V2Sn in I4/mmm, tetragonal (+4.5% biaxial strain in the (001) plane) was studied in r²SCAN, where its density of states within about 0.2 eV of the Fermi energy equals 0.515 states/eV per atom, its mean Fermi speed equals 3.244 10⁵ m/s, its strain energy Es equals 43.17 meV/atom and its mean in-plane stress σ∥ (positive = tensile) equals 9.391 GPa.

AgCu3Au3In in P-6m2, hexagonal was studied in PBEsol, where its theoretical bandgap equals 0.00 eV.

YWN3 in C2/c, monoclinic (at 2.5 GPa) was studied in HSE06, where its V/N equals 14.6 Å³/atom.

Within SCAN+rVV10, MnSn6 in Cmcm, orthorhombic (at 4 GPa) is found to have a magnetic moment per atom of 0.51 μB per atom.

As measured, Mn3Ge (D0_22, I4/mmm) has a saturation moment per atom of 0.23 μB (298 K, composition Mn3.4Ge). Within LDA, L12 Mn3Ge in Pm-3m, cubic is found to have a magnetic moment per atom of 1.63 μB per atom.

Within r²SCAN+D3(BJ), Hf3SSeTe4 in P3m1, trigonal (at 2 GPa) is found to have a cell parameter a of 3.819 Å, a length of lattice vector c of 19.00 Å, a crystal density of 8.002 g cm⁻³, a mean nearest-neighbour distance of 2.738 Å, a shortest S nearest-neighbour distance of 2.540 Å and a maximum first-shell bond length around sulfur of 2.540 Å.

Experimentally, La2O3 (Ia-3) has a volume of 18.62 Å³/atom (diffraction). La2O3 in Pnma, orthorhombic was studied in PBEsol, where its V/N equals 15.4 Å³/atom.

Nb5WC3N3 in P3m1, trigonal (-2.25% biaxial strain in the (10-10) plane, other dimensions held) was studied in PET-OMAD-S (machine-learned potential), where its strain energy Es equals 26.78 meV/atom and its mean in-plane stress σ∥ (positive = tensile) equals -18.75 GPa.

Experiment gives CdF2 (Fm-3m) a volume of 13.03 Å³/atom (diffraction). cotunnite-type CdF2 was studied in r²SCAN, where its V/N equals 12.1 Å³/atom.

Within r²SCAN, Y5CoHg4 in P4/mmm is found to have a crystal density of 8.927 g cm⁻³, a mean nearest-neighbour distance of 3.144 Å, a cell parameter a of 3.621 Å, a length of lattice vector c of 18.53 Å and an average distance from the Hg site to its first coordination shell of 3.316 Å.

Ti2WP2 in P4/mbm, tetragonal (on the lattice of Ti2WB2) was studied in r²SCAN, where its bulk modulus K equals 430 GPa.

Within LAK, AlB3P3As in Cm, monoclinic is found to have a theoretical Eg^dir of 1.433 eV.

Na2SnI4 in Cmmm, orthorhombic was studied in PBEsol, where its V/N equals 37.2 Å³/atom.

BeMn3Te4 in P-4m2, tetragonal was studied in B1WC, where its maximum local spin moment equals 4.393 Bohr magnetons.

FeIrNiAl in Pmmm, orthorhombic was studied in PBEsol+SOC, where its density of states within about 0.2 eV of the Fermi energy equals 0.896 states/eV per atom, its maximum local spin moment equals 2.681 Bohr magnetons and its maximum absolute local orbital moment equals 0.091 Bohr magnetons.

Cs5AuCl4 in C2/m, monoclinic was studied in PBEsol, where its V/N equals 41.8 Å³/atom.

SiGa in I-4m2 was studied in PET-MAD-S 1.6 (machine-learned potential), where its E_f equals 0.35 eV atom⁻¹.

La2MnAlO6 in R-3, rhombohedral was studied in r²SCAN, where its V/N equals 11.5 Å³/atom.

CaH2Se2 in P-3m1, trigonal (on the lattice of CaH2S2) was studied in r²SCAN+rVV10, where its theoretical bandgap equals 2.84 eV.

TaNbV2GeSi in Pm was studied in r²SCAN, where its crystal density equals 8.838 g cm⁻³, its mean nearest-neighbour distance equals 2.560 Å, its cell parameter a equals 7.055 Å, its lattice constant b equals 3.561 Å, its length of lattice vector c equals 7.126 Å and its ∠(a, c) of the conventional cell equals 90.01 °.

Ga5N3Se3 in Pmm2, orthorhombic was studied in PBEsol, where its density of states within about 0.4 eV of the Fermi energy equals 0.070 states/eV per atom.

Within HSE06, TiCoNiAl in P4222 is found to have a theoretical bandgap of 0.00 eV.

Within EAM (force field), Ti2Ag5 in I4/mmm, tetragonal is found to have a V/N of 17.4 Å³/atom.

IrPt in R-3m was studied in MS-B86bl, where its density of states within about 0.2 eV of the Fermi energy equals 1.250 states/eV per atom, its mean Fermi speed equals 5.078 10⁵ m/s and its relative energy vs. the I41/amd polymorph equals 16.98 meV/atom.

Within PBEsol, Sc5FeAg4 in P4/mmm, tetragonal is found to have a bulk modulus K of 98 GPa.

Sc3GeN in Pm-3m, cubic was studied in HSE12, where its bulk modulus K equals 128 GPa.

Within G0W0+BSE, Ca3Mg2Cu2P4 in P-3m1, trigonal is found to have a median optical transition energy E_med of 3.829 eV.

Mg2NbN3 in C2/c, monoclinic was studied in r²SCAN, where its bulk modulus K equals 155 GPa.

LaLuN2 in P4/mmm, tetragonal was studied in SCAN, where its density of states within about 0.2 eV of the Fermi energy equals 0.043 states/eV per atom.

Within r²SCAN, ordered Ga0.2In0.6Al0.2N in R3m, rhombohedral (on the lattice of ScIn3AlN5) is found to have a C33 of 289.1 GPa, a C44 of 57.65 GPa, a VRH Poisson's ratio of 0.274, a vL (polycrystal) of 6.092 km/s, a transverse acoustic velocity vT in polycrystalline form of 3.399 km/s and a Debye temperature from elastic constants of 463.9 K.

Within r²SCAN, Fe3Co2 in P-3m1, trigonal is found to have a density of states within about 0.2 eV of the Fermi energy of 0.296 states/eV per atom, a near-EF spin polarization of -34.09 % and a maximum local spin moment of 2.997 Bohr magnetons.

Within SOGGA11, Au8Zn2Tl in C2/m, monoclinic is found to have an E_f of -0.08 eV atom⁻¹.